Calculated properties

Experimentally, unstrained PtTe (R-3m) has a band gap of 0 eV (a metal, no gap). When PtTe (space group #166) (-2.4% uniaxial strain parallel to [1-100]) is calculated with N12-SX, the computed band gap is 0.00 eV.